Calculated properties

tantalum pentoxide (Ta₂O₅) (Cmmm, no. 65), +1.2% biaxial strain in the (100) plane by DD-RSH-CAM+SOC -> calculated minimum direct energy gap 5.238 eV [observed: unstrained Ta2O5 (Amm2): band gap = 4.0 eV (powder, diffuse reflectance)]
BaGeF (R3̄m, no. 166) by DFT-r2SCAN -> unit-cell edge length a 4.280 Å, c lattice constant 27.21 Å, density 5.285 g/cm^3, average distance from each atom to its closest neighbor 2.658 Å